formula  space group  system  functional  remark  result  experiment
Ge₄SSe₂Te  P2/m  -  M06-SX  -  calculated lowest direct band-gap energy E_dir 0.194 eV  -
MgAl₂Ge₂  P3̄m1  -  r²SCAN+rVV10  -  V/N 19.4 A^3/atom  -
CdMoN₂  P6₃mc  -  RPA@r²SCAN  doubtful: it includes the strain energy of another functional's geometry  formation enthalpy -0.05 eV/atom  -
Ta₂B  R3m  -  HSE06  -  calculated energy gap 0.00 eV  Ta2B (C16 (Al2Cu type), I4/mcm): band gap 0 eV (a metal, no gap)
Ba₂N₂F  C2/c  -  HSE06  -  bulk modulus B_0 34 GPa  -
Zr2VSe3Te3  P3m1  -  rVV10  -  lowest optical-branch frequency at the BZ center (negative for an imaginary mode) 21.41 cm^-1  -
Y₂Cu₂Ga  Cmmm  -  LDA  doubtful: it includes the strain energy of another functional's geometry  formation enthalpy -0.40 eV/atom  -
Zr₃S₄Se₂  C2/m  -  B3LYP  -  calculated lowest direct band-gap energy E_dir 1.704 eV  -
Ac₂YTl₃Te₆  C2/m  (010)-plane biaxial strain: +2%  MACE-MPA-0 (machine-learned potential)  -  strain energy 5.145 meV/atom; average of the two in-plane principal stresses (tension taken as positive) 1.028 GPa  -
Ca3Y2LuRh6  Cmmm  -  optB88-vdW  doubtful: it includes the strain energy of another functional's geometry  formation enthalpy -0.72 eV/atom  -
CsKCa₂As₂  P4mm  -  r²SCAN  -  crystallographic density D_x 3.130 g cm⁻³; ⟨d_NN⟩ 3.161 Å; cell length a 5.158 Å; unit cell dimension c 8.015 Å; As-site bond length averaged over the 4 nearest neighbours 2.968 Å  -
MoPt₂Au₂  P3̄m1  -  optB86b-vdW  -  density of states within about 0.2 eV of the Fermi energy 0.875 states/eV per atom  -
CdZn₂In₂O₆  R3m  (112̄0)-plane biaxial strain: +3%  PBEsol  -  average of the two in-plane principal stresses (tension taken as positive) 5.181 GPa  -
Sc₂CuSn  F4̄3m  -  PBEsol  -  formation enthalpy -0.05 eV/atom  -
Gd2O3  C2/m  on the lattice of In2O3  PBEsol  -  ⟨d_NN⟩ 2.161 Å; mean distance between the Gd site and its first-shell neighbors 2.247 Å  -
CsTlO2  R-3m  -0.75% biaxial strain in the (0001) plane  r²SCAN  -  perpendicular strain ε_⊥ along the (0001) normal 0.458 %  -
half-Heusler LuNiSb  F4̄3m  -  PET-OMAD-S (machine-learned potential)  -  V/N 19.9 A^3/atom  volume 20.04 Å³/atom (diffraction)
WSi  P4/nmm  uniaxial [100] strain of +2%  PET-OMAD-S (machine-learned potential)  -  V/N 14.0 A^3/atom  -
Sb2Sc2SeS3Te2  Cm  -  rVV10  -  formation enthalpy -0.97 eV/atom  -
Au4Ag2ZnCd  I4/mmm  -  PET-MAD-S 1.6 (machine-learned potential)  -  V/N 17.5 A^3/atom  -
MgV₂O₆  C2/m  -  AM05  without LO-TO splitting  highest optical phonon frequency at Γ 998 cm^-1  highest zone-centre phonon 925 cm⁻¹ (powder, Raman)
TiNbMoCu  F4̄3m  (001)-plane biaxial strain: -0.5%  HSE06  -  V/N 15.4 A^3/atom  -
RbCs₂Bi  Fm3̄m  -  r²SCAN  -  formation enthalpy -0.44 eV/atom  -
SnPbSi₂O₈  C2/m  -  v2-sregTM  -  CBM effective mass 0.25 mₑ  -
LaGaF₆  R3̄  -  AM05  doubtful  directionally averaged hole effective mass (harmonic mean) 5.927 mₑ  -
CdAu₂F₈  C2/m  -  optB88-vdW  doubtful  directionally averaged hole effective mass (harmonic mean) 3.122 mₑ  -
Mg₄PdIn  I422  -  r²SCAN  -  density of states within about 0.2 eV of the Fermi energy 0.314 states/eV per atom  -
CdHg3STe3  Amm2  +1.6% biaxial strain in the (001) plane  Stillinger-Weber (force field)  -  strain energy 2.934 meV/atom; average of the two in-plane principal stresses (tension taken as positive) 0.912 GPa  -
MgZn2SSe2  I-4m2  -  PBEsol  -  lowest optical-branch frequency at the BZ center (negative for an imaginary mode) 61.30 cm^-1; ε_∞ (isotropic average) 6.012; orientationally averaged refractive index in the long-wavelength limit 2.452  -
MoRh2Cu  I4/mmm  -  PBEsol  -  bulk resistivity at room temperature 12.2 μΩ cm  -
CdSnF₆  Fm3̄m  -  HSE06+BSE  -  lowest direct exciton binding energy 1.309 eV; n(589 nm) with excitonic effects 1.498  -
2H-SiC  P6₃mc  +3% [11̄00]/[0001] shear strain  PBEsol  -  strain energy 4.357 meV/atom; shear stress σ_s 4.492 GPa  -